{"formula": "AlGa₂InSb₄", "sg": "No. 25", "case": "biaxial ε∥ = -2.4%, (001) plane", "xc": "mBJ", "theoretical band gap [eV]": 0.92}
{"formula": "corundum-type indium oxide", "case": "biaxial ε∥ = -1%, (0001) plane", "xc": "DFT-r2SCAN", "theoretical band gap [eV]": 1.60, "experiment": "unstrained In2O3 (corundum (α), R-3c): optical gap 3.7 eV"}
{"formula": "wurtzite silicon carbide", "case": "at 12 GPa, starting from the wurtzite structure", "xc": "GW (G0W0@PBE)", "theoretical band gap [eV]": 3.07, "experiment": "SiC (2H, P63mc) at ambient pressure: band gap 3.2 eV"}
{"formula": "Sn₄Au₂HfCa", "sg": "No. 123", "xc": "rev-vdW-DF2", "theoretical band gap [eV]": 0.00}
{"formula": "3R-WS2", "sg": "R3m", "case": "at 4.5 GPa", "xc": "PBE+D3(BJ)", "theoretical band gap [eV]": 0.66, "experiment": "WS2 (3R, R3m) at ambient pressure: optical gap 2.07 eV"}
{"formula": "WMoS2Se2", "sg": "P3m1", "case": "+4.5% biaxial strain in the (0001) plane", "xc": "PBE0@PBE", "theoretical band gap [eV]": 1.41, "experiment": "WMoS2Se2 (alloy, P63/mmc): optical gap 1.74 eV (nanostructure, UV-Vis absorbance)"}
{"formula": "beta-gallium oxide", "sg": "No. 12", "case": "-1% axial strain in the [010] direction", "xc": "HSE06@PBE", "theoretical band gap [eV]": 3.69, "experiment": "unstrained Ga2O3 (monoclinic, C2/m): band gap 4.9 eV"}
{"formula": "MgCu2-type Al₂Ca", "xc": "DFT (LDA)", "theoretical band gap [eV]": 0.00}
{"formula": "Al₂NiRu", "sg": "No. 123", "case": "+3.6% axial strain in the [001] direction", "xc": "DFT-PBE", "theoretical band gap [eV]": 0.00}
{"formula": "bismuth scandate (BiScO₃)", "sg": "No. 156", "xc": "DFT-r2SCAN", "theoretical band gap [eV]": 1.93}
{"formula": "GaZn₂AgO₄", "sg": "No. 10", "case": "+2.4% axial strain in the [001] direction", "xc": "DFT (LDA)", "theoretical band gap [eV]": 0.56}
{"formula": "scandium tantalate (ScTaO₄)", "sg": "No. 2", "xc": "HSEsol", "theoretical band gap [eV]": 4.92}
{"formula": "AlGa₂InO₆", "sg": "No. 146", "case": "ε_biax = +2.4% in the (0001) plane, all other strains zero", "xc": "HSE06@PBE", "theoretical band gap [eV]": 3.78}
{"formula": "Nb3WNi4Si4", "sg": "Pm", "case": "on the lattice of Nb3WPd4Si4", "xc": "DFT-PBEsol", "theoretical band gap [eV]": 0.00}
{"formula": "NbHf", "sg": "No. 166", "xc": "DFT (LDA)", "theoretical band gap [eV]": 0.00, "experiment": "NbHf (phase not stated): band gap 0 eV (a metal, no gap)"}
{"formula": "ordered Mg₀.₅Zn₀.₅O", "sg": "No. 166", "xc": "DFT-HSE06", "theoretical band gap [eV]": 4.14, "experiment": "Mg0.5Zn0.5O (alloy, P63mc): band gap 4.5 eV (film)"}
{"formula": "SnGeC₃", "sg": "No. 160", "xc": "r2SCAN+SOC", "theoretical band gap [eV]": 0.00}
{"formula": "La3NbO7", "sg": "Cmcm", "case": "-4.5% uniaxial strain along [100], other dimensions held", "xc": "vdW-DF", "theoretical band gap [eV]": 2.88, "experiment": "unstrained La3NbO7 (phase not stated): band gap 3.9 eV (powder)"}
{"formula": "WTaSi₄", "sg": "No. 12", "case": "biaxial ε∥ = +2.4%, (010) plane", "xc": "PBE+SOC", "theoretical band gap [eV]": 0.00}
{"formula": "In₃Co", "sg": "No. 136", "xc": "DFT-PBE", "theoretical band gap [eV]": 0.00}
{"formula": "rutile tin dioxide", "xc": "DFT-HSE06", "theoretical band gap [eV]": 2.36, "experiment": "band gap 3.6 eV (n-type)"}
{"formula": "ferroelectric orthorhombic hafnium oxide", "case": "+3% axial strain in the [100] direction", "xc": "DFT-r2SCAN", "theoretical band gap [eV]": 4.98, "experiment": "unstrained HfO2 (phase not stated): band gap 5.65 eV (indirect)"}
{"formula": "KLiMoO4", "sg": "Cm", "xc": "DFT-r2SCAN", "theoretical band gap [eV]": 4.42}
{"formula": "SnGeO4", "sg": "Cmmm", "xc": "GW (G0W0@PBE)", "theoretical band gap [eV]": 2.15}
{"formula": "hcp platinum", "sg": "No. 194", "xc": "PBEsol+SOC", "theoretical band gap [eV]": 0.00, "experiment": "Pt (Fm-3m): band gap 0 eV (a metal, no gap)"}
{"formula": "VTaO₅", "sg": "No. 10", "case": "at 20 GPa", "xc": "DFT-HSE06", "theoretical band gap [eV]": 1.68}
{"formula": "germanium monosulfide (GeS)", "sg": "No. 160", "xc": "HSEsol", "theoretical band gap [eV]": 0.64, "experiment": "GeS (orthorhombic layered, Pnma): band gap 1.69 eV (80 K, optical absorption)"}
{"formula": "NbPb₂ScO₆", "sg": "No. 38", "xc": "PBE0", "theoretical band gap [eV]": 4.47, "experiment": "NbPb2ScO6 (alloy, Pm-3m): band gap 3.2 eV (optical absorption edge)"}
{"formula": "Nb₂HfCN₂", "sg": "No. 107", "case": "in the TiNb₂CN₂ lattice", "xc": "DFT-PBE", "theoretical band gap [eV]": 0.00}
{"formula": "CdZnTe2", "sg": "P-4m2", "xc": "HSE06@PBE", "theoretical band gap [eV]": 1.69}
{"formula": "PtSSe", "sg": "C2/m", "case": "-1.6% biaxial strain in the (001) plane", "xc": "r2SCAN+rVV10", "theoretical band gap [eV]": 0.00}
{"formula": "SnGeSi6", "sg": "Cm", "case": "Cm order with 67% unlike pairs", "xc": "optB86b-vdW", "theoretical band gap [eV]": 0.22}